ε-In₂S₃, +1% isotropic strain within the (101̄0) plane
functional: r2SCAN+D4
volume per atom: 22.3 Å3/atom
experimental value: unstrained In2S3 (R-3c): volume 21.83 Å³/atom (diffraction)

TaFePtPd (I4̄m2, tetragonal), +1% isotropic strain within the (001) plane
functional: MS1
volume per atom: 14.6 Å3/atom

Zr₂CoRh (P4/mmm, tetragonal)
functional: GAM
remark: without LO-TO splitting
highest Γ-point phonon frequency: 233 cm-1

Rb₂K₂OBr₂ (I4/mmm, tetragonal)
functional: MACE-MPA-0 (machine-learned potential)
enthalpy of formation: -1.57 eV/atom

BaSeI (Immm, orthorhombic), lattice fixed to that of BaTeI
functional: PBEsol
remark: without LO-TO splitting
highest Γ-point phonon frequency: 280 cm-1

Pd₃Au (I4/mmm, tetragonal), -0.75% isotropic strain within the (100) plane
functional: r2SCAN+D3(BJ)
volume per atom: 15.2 Å3/atom

Zr₂MoAu (P4/mmm, tetragonal), +1.5% shear deformation between [100] and [001]
functional: PET-MAD-S 1.6 (machine-learned potential)
remark: without LO-TO splitting
highest Γ-point phonon frequency: 221 cm-1

LiAg₃ (Pm3̄m, cubic)
functional: RPA@r2SCAN
enthalpy of formation: -0.10 eV/atom